Compound	Space group	measured	Method	Result
As2NaPa	R-3m	-	HSE06	computed least direct gap 1.87 eV; computed band gap with spin-orbit coupling 1.76 eV; computed least direct gap with spin-orbit coupling 1.80 eV
N2OSrW	Pmc2_1	-	HSE06	computed least direct gap 1.98 eV; computed band gap with spin-orbit coupling 1.16 eV; computed least direct gap with spin-orbit coupling 1.84 eV
CoNb2O6	Pbcn	-	HSE06	computed least direct gap 3.67 eV
Ca4P2Te	I-42d	-	HSE06	computed least direct gap 2.48 eV; computed band gap with spin-orbit coupling 2.34 eV; computed least direct gap with spin-orbit coupling 2.41 eV
CaO6SeTi	P-31c	-	HSE06	computed least direct gap 3.98 eV; computed band gap with spin-orbit coupling 3.93 eV
C26H32N6NiO8	P-1	-	HSE06	computed least direct gap 3.60 eV
Fe2O9Te3	Pnma	-	HSE06	computed least direct gap 3.32 eV; computed band gap with spin-orbit coupling 3.15 eV
Co2CrO24P6Ti3	R3	-	HSE06	computed least direct gap 1.46 eV
F12Na6Pd	P-1	-	HSE06	computed least direct gap 2.16 eV
F6H2LiPu	P2_1/c	-	HSE06	computed least direct gap 3.85 eV
K2CuSb	Cmcm	-	HSE06	computed least direct gap 1.97 eV; computed band gap with spin-orbit coupling 1.75 eV; computed least direct gap with spin-orbit coupling 1.96 eV
SrTe4Y2	P2/m	-	HSE06	computed least direct gap 1.33 eV; computed band gap with spin-orbit coupling 1.04 eV; computed least direct gap with spin-orbit coupling 1.04 eV
B7CsLi4Na2O14	P-1	-	HSE06	computed least direct gap 6.63 eV; computed band gap with spin-orbit coupling 6.58 eV
O2SrZn	P3_121	O2SrZn (Pnma): band gap 3.95 eV (nanostructure, optical absorption edge)	HSE06	computed least direct gap 3.85 eV; computed band gap with spin-orbit coupling 3.84 eV
AlO12Tc3	R3c	-	r2SCAN	computed least direct gap 3.67 eV
Cs3TiTe3	C2/m	-	HSE06	computed least direct gap 1.87 eV; computed band gap with spin-orbit coupling 1.87 eV
B3BaCsO6	P321	-	HSE06	computed least direct gap 5.66 eV; computed band gap with spin-orbit coupling 5.66 eV
Ca3MoN6Pu2	C2/m	-	HSE06	computed least direct gap 1.09 eV
Rb2ThO3	C2/m	-	HSE06	computed least direct gap 4.88 eV; computed band gap with spin-orbit coupling 4.68 eV; computed least direct gap with spin-orbit coupling 4.72 eV
C7H5NO5Pb	P2_1/c	-	HSE06	computed least direct gap 3.81 eV; computed band gap with spin-orbit coupling 3.65 eV; computed least direct gap with spin-orbit coupling 3.77 eV
CoCsF4	P-1	-	HSE06	computed least direct gap 4.12 eV
Gd5O12Ru2	C2/m	-	HSE06	computed least direct gap 2.11 eV
Cs2LaNpS4	P-3m1	-	HSE06	computed least direct gap 1.55 eV
Cl6NpTl	P-31c	-	HSE06	computed least direct gap 2.08 eV
BiMgO6Sr2	P2_1/c	-	HSE06	computed least direct gap 0.29 eV
Ni2O5S	I4_1/amd	-	HSE06	computed least direct gap 4.34 eV
Cl6K2RbTl3	C2/m	-	r2SCAN+rVV10	computed least direct gap 3.98 eV; computed band gap with spin-orbit coupling 3.79 eV
Ba2MoNbO6	Fm-3m	-	HSE06	computed least direct gap 1.68 eV
C20H17GeN	P-1	-	HSE06	computed least direct gap 4.98 eV; computed band gap with spin-orbit coupling 4.93 eV
CrF4O2	P-1	-	r2SCAN+rVV10	computed least direct gap 0.17 eV
CoPdF6	R-3	-	GW (G0W0@HSE06)	computed least direct gap 2.78 eV; computed band gap with spin-orbit coupling 2.68 eV; distance between the two spins' valence tops 1.55 eV; distance between the two spins' conduction bottoms 0.06 eV; quasiparticle weight at valence top 0.62; quasiparticle weight at conduction bottom 0.72
C12H11N3O7	P-1	-	HSE06	computed least direct gap 3.11 eV; computed band gap with spin-orbit coupling 3.08 eV